compound  symmetry  case  method  calculated energy gap [eV]  experiment
Ba$_2$ZrSnO$_6$  P4/mmm, tetragonal  -  PBE0+D3(BJ)  4.79  BaZr0.5Sn0.5O3 (alloy, Pm-3m): band gap 4.2 eV (UV-vis diffuse reflectance at room temperature)
BN  Fmm2  sheet, 4 layers  GGA-PBE  3.71  BN (hexagonal, P63/mmc): band gap 5.9 eV (monolayer, 298 K, approximate value)
ZnSnO$_3$ (zinc tin trioxide)  C2/m, monoclinic  (001) surface, 23.0-Å-thick slab  GGA-PBE  1.55  bulk ZnSnO3 (R-3): band gap 3.7 eV (powder, optical absorption)
SnSSe  C2/m  -  HSE06@PBE  1.38  SnSSe (alloy, P-3m1): band gap 1.59 eV (nanostructure, diffuse reflectance)
HfO2  P-3m1  sheet, 2 layers  HSE06@PBE  6.55  HfO2 (phase not stated): band gap 6.0 eV (gate oxide)
Cd$_2$HgZn$_2$S$_5$  R3m, rhombohedral  -  GGA-PBE  0.60  -
TaWS2Te2  Cm  -  DFT-LDA  0.00  -
NaCl-type calcium monotelluride  -  (110) surface, 20.0-Å-thick slab  r²SCAN  1.64  bulk CaTe (Fm-3m): optical gap 4.1 eV
AuH$_4$CoO$_4$  P$\bar{1}$, triclinic  -  r²SCAN+rVV10  0.00  -
Cd$_4$Hg$_2$SeS$_5$  P3m1, trigonal  -  PBEsol0  1.73  -
InS  P63/mmc  sheet, 3 layers  r²SCAN+D3(BJ)  1.58  bulk InS (Pnnm): band gap 1.9 eV (single crystal, 300 K, optical measurements)
ZrV2CN2  P3m1  (11-20) surface, 9.1 Å film  GGA-PBEsol  0.00  -
hexagonal Gd2O3  P-3m1  (0001) surface, 11.9 Å film  GGA-PBE  2.94  bulk Gd2O3 (Ia-3): band gap 5.5 eV
MgZnTe$_2$  R3m, rhombohedral  (11$\bar{2}$0) surface, 11.0-Å-thick slab  PW91  1.98  -
ZrSSe  P$\bar{3}$m1, trigonal  two-dimensional structure, 4 ML  HSE  1.18  ZrSSe (P-3m1): band gap 1.46 eV (single crystal, n-type, approximate)
rutile ruthenium oxide  -  (100) surface, 4.5-Å-thick slab  vdW-DF-C09  0.00  bulk RuO2 (rutile, P42/mnm): band gap 0 eV (metallic, no gap)